Task: estimate the HSE06+D3(BJ) result for C10H8BrN3O2 (P21/m) (+2% biaxial strain in the (001) plane, other dimensions held).
Answer: calculated min. direct gap 3.413 eV

Q: What does TM give for hexagonal YZnSn (P6_3/mmc) (remark: doubtful: it includes the strain energy of another functional's geometry)?
A: The ΔH_f is -0.7 eV per atom.

Q: What does PBE0-1/3 give for orthorhombic Na2SnTe3 (Cmc2_1)?
A: The calculated bandgap energy is 2.9 eV.

Task: estimate the PET-OMAD-S (machine-learned potential) result for rhombohedral Ti4C3As (R-3m).
Answer: cell volume per atom 12 Å3/atom

Task: estimate the HSE12s result for tetragonal UPdSb2 (P4/nmm) ((001) plane strained biaxially by +3%, remaining dimensions unchanged).
Answer: calculated bandgap energy 0.0 eV

Q: What does mBJ give for orthorhombic K2MnF4 (potassium tetrafluoromanganate(II)) (Fmmm)?
A: The maximum atom-resolved spin moment is 4.621 μ_B.
Experiment gives K2MnF4 (phase not stated) an ordered moment of 4.54 μB (for Mn, 4.2 K, neutron diffraction).

Q: What does r2SCAN+rVV10 give for montroydite (HgO) (Pnma) (-1.5% uniaxial strain along [100])?
A: The cell volume per atom is 16 Å3/atom.
In the lab, unstrained HgO (Pnma) shows a volume of 16.07 Å³/atom (diffraction).

Q: What does DFT-PBEsol give for ScMnIr4 (F-43m) (on the lattice of ScMnNi4)?
A: The magnetic moment is 0.7 Bohr magnetons per atom.

Task: estimate the PBEsol+DMFT result for Ag2Sb2MnSe6 (C2/m) (on the lattice of Ag2Sb2MnS6).
Answer: long-time d-shell moment in the paramagnet (maximum over sites) 4.192 μ_B and largest equal-time local magnetic moment of any d shell 4.271 μ_B

Task: estimate the PET-MAD-S 1.6 (machine-learned potential) result for TlSe-type InGaSe2 (I4/mcm) (at 0.5 GPa).
Answer: cell volume per atom 26 Å3/atom

Q: What does DFT-r2SCAN give for trigonal ZrCo2Sb2 (P-3m1)?
A: The mass per unit volume is 8.248 g/cc, the average nearest-neighbour interatomic distance is 2.586 Å, the lattice constant a is 4.322 Å, the cell parameter along the c axis is 5.634 Å and the average distance from the Sb site to its 4 nearest neighbors is 2.561 Å.

Task: estimate the DFT-HSE06 result for tetragonal Cs2InF5 (P4/mmm) ((001) plane strained biaxially by +1.5%, remaining dimensions unchanged).
Answer: average nearest-neighbour interatomic distance 2.368 Å, min. Cs–1NN distance 3.252 Å and largest Cs–ligand distance in the first coordination shell 3.433 Å

Task: estimate the DFT-r2SCAN result for Ti2VNi3 (R-3m).
Answer: cell volume per atom 13 Å3/atom

Q: What does DFT (LDA) give for orthorhombic germanium monosulfide (Pnma) (shear strain of +5.4% between the [010] and [001] directions) (remark: doubtful: it relaxed to a cell whose proportions differ from the given one's by over 8%)?
A: The 50th-percentile optical transition energy is 3.140 eV, the E_strain is 10.38 meV atom⁻¹ and the τ is 3.228 GPa.

Q: What does SevenNet-l3i5 (machine-learned potential) give for cubic CdRhTe (F-43m)?
A: The bulk modulus B is 86 GPa.

Q: What does DFT-HSE06 give for rhombohedral CSe2 (carbon diselenide) (R-3c)?
A: The calculated bandgap energy is 2.8 eV.

Task: estimate the PET-OMat-S (machine-learned potential) result for Mg4SSe2Te (Ama2).
Answer: ΔH_f -1.2 eV per atom

Q: What does SevenNet-0 (machine-learned potential) give for tetragonal Co4Pt4Ni (I4/mmm)?
A: The bulk modulus B is 224 GPa.

Q: What does CHGNet 0.3.0 (machine-learned potential) give for VMn2GaO6 (R3)?
A: The lowest zone-centre optic mode frequency (negative when imaginary) is 120.7 1/cm.

Task: estimate the DFT-HSE06 result for orthorhombic BaPb5ZrO8 (Immm).
Answer: calculated bandgap energy 1.7 eV

Task: estimate the DFT-r2SCAN result for hexagonal In2Bi3Sb (P-6m2) ([0001] axis strained by -4.5%, remaining dimensions unchanged) (remark: doubtful: the k-mesh, or the interpolation on it, may be too coarse).
Answer: electronic density of states near the Fermi level (within about 0.2 eV) 0.457 states/eV per atom, E_strain 20.29 meV atom⁻¹ and σ_uniaxial (tensile > 0) -5.616 GPa

Task: estimate the DFT-r2SCAN result for tetragonal Ba2Ga7Sn (P-4m2).
Answer: electronic density of states near the Fermi level (within about 0.2 eV) 0.252 states/eV per atom

Task: estimate the AM05 result for TiRu4Ge3 (Pmmm).
Answer: electronic density of states near the Fermi level (within about 0.2 eV) 0.210 states/eV per atom

Q: What does DFT-PBEsol give for hexagonal YTa7O19 (yttrium heptatantalate) (P-6c2) (+1.5% (0001) biaxial strain) (remark: without LO-TO splitting)?
A: The maximum zone-center phonon frequency (no LO-TO splitting) is 971 1/cm.